Computed values

C₅H₅ClIAs (space group P2₁/m, No. 11) | HSE06+D3(BJ) | electron effective mass: 1.65 m₀
PbCdZnSe₃ (space group P3m1, No. 156) | GLLB-SC | electron effective mass: 0.23 m₀
Mo₂Co (space group I4/mcm, No. 140) | SevenNet-0 (machine-learned potential) | V/N: 14.2 Å³ per atom
PbSnSe₂ (space group P1̄, No. 2) | rev-vdW-DF2 (remark: doubtful) | electron effective mass: 0.12 m₀
Fe₃C₂ (space group Cmcm, No. 63) | r2SCAN (remark: doubtful: it includes the strain energy of another functional's geometry) | E_form: 0.33 eV atom⁻¹
B3AlNP3 (space group Amm2) | GFN1-xTB (tight binding) | Θ_D (elastic): 816.3 K
Pd₇Al (space group P1̄, No. 2) | r2SCAN | ρ_calc: 10.90 g/cm^3 | average nearest-neighbor distance ⟨d_NN⟩: 2.708 angstrom | lattice parameter a: 4.757 angstrom | unit cell dimension b: 4.757 angstrom | cell length c: 5.520 angstrom | mean bond length between the Pd site and its 12 nearest neighbours: 2.752 angstrom
Au (gold), (111) biaxial strain, ε = -0.75% | rSCAN | V/N: 17.7 Å³ per atom; vs experiment: unstrained Au (Fm-3m): volume 16.88 Å³/atom (293 K, diffraction)
MgAsP (space group C222, No. 21) | PBEsol | E_onset (α = 10 μm⁻¹): 1.974 eV | R(589 nm): 40.15 % | n(589 nm): 4.366 | extinction coefficient k at 589 nm: 0.621 | n(193 nm): 1.219 | extinction coefficient k at 193 nm: 2.437
TiGeO₄ (space group I4̄, No. 82) | LDA | V/N: 17.7 Å³ per atom
Zn2Bi2O7 (space group C2/m), on the lattice of Zn2V2O7 | PBEsol | electronic DOS in a window of about ±0.4 eV centered on the Fermi energy: 0.306 states/eV per atom
FeNb₂S₆ (space group Cm, No. 8), uniaxial [010] strain of -0.8% | vdW-DF-C09 (remark: doubtful) | harmonic mean of the directional hole effective masses: 2.360 m₀
Co2PdFe4 (space group I4mm), +1.6% biaxial strain in the (110) plane, other dimensions held | MACE-MPA-0 (machine-learned potential) | total energy per atom referenced to zero strain: 8.078 meV/atom | avg. in-plane stress (+ = tension): 6.304 GPa
LaAgF₄ (space group P4/mmm, No. 123) | PBEsol | lattice parameter a: 4.038 angstrom | cell length c: 5.736 angstrom | ρ_calc: 5.732 g/cm^3 | average nearest-neighbor distance ⟨d_NN⟩: 2.434 angstrom
tetragonal thallium monoselenide | PBEsol | min. optical phonon freq. at Γ (imag. as negative): 15.50 cm-1
PdS₂Br₆ (space group P1̄, No. 2) | rVV10 (remark: doubtful) | electron effective mass: 1.31 m₀
TaNb₆MoC₄ (space group P3m1, No. 156) | PET-OMAD-S (machine-learned potential) | E_form: -0.51 eV atom⁻¹
Mo₆InSi (space group P4/mmm, No. 123) | PET-OMAD-S (machine-learned potential) | elastic stiffness c44: 92.15 GPa | Voigt-Reuss-Hill Poisson ratio ν_VRH: 0.407 | aggregate compressional wave velocity V_P: 5.370 km s⁻¹ | transverse elastic wave velocity in the polycrystal: 2.128 km s⁻¹ | Θ_D (elastic): 288.5 K
Ga₄NP₂As (space group Pmm2, No. 25) | r2SCAN+SOC | V/N: 18.3 Å³ per atom
CoCu₂ (space group P3̄m1, No. 164), (0001) biaxial strain, ε = +3% | r2SCAN | magnetization M: 0.60 Bohr magnetons per atom
LaYCu₂Ni₂ (space group P3̄m1, No. 164) | HSE06 | electronic DOS in a window of about ±0.2 eV centered on the Fermi energy: 0.436 states/eV per atom
SbBSe (space group R-3m), +4.5% biaxial strain in the (0001) plane, other dimensions held | HSE06 | electronic DOS in a window of about ±0.2 eV centered on the Fermi energy: 0.111 states/eV per atom
ZnIn₂SnO₆ (space group R3, No. 146) | PBEsol | V/N: 12.1 Å³ per atom
hexagonal Mg2Ni (space group P6222), +1.5% shear strain between [11-20] and [1-100] | MACE-MPA-0 (machine-learned potential) | total energy per atom referenced to zero strain: 0.380 meV/atom | shear stress τ: 0.469 GPa